Calculated properties

Within r2SCAN+rVV10, hexagonal BaAuAs in P-6m2 (remark: metallic, and in good metals electrons carry most of the heat) is found to have a K/G of 1.76, a longitudinal speed of sound of 3.58 km/s, a transverse sound velocity of 2.04 km/s, a Debye-averaged speed of sound of 2.26 km/s, a Debye temperature (Θ<sub>D</sub>) of 224 K and an amorphous limit of the lattice thermal conductivity of 0.47 W m⁻¹ K⁻¹.
orthorhombic ErCoGa in Pnma was studied in DFT (r2SCAN), where its average volume per atom equals 17.5 Å3/atom. Experiment gives ErCoGa (Pnma) a volume of 17.64 Å³/atom (diffraction).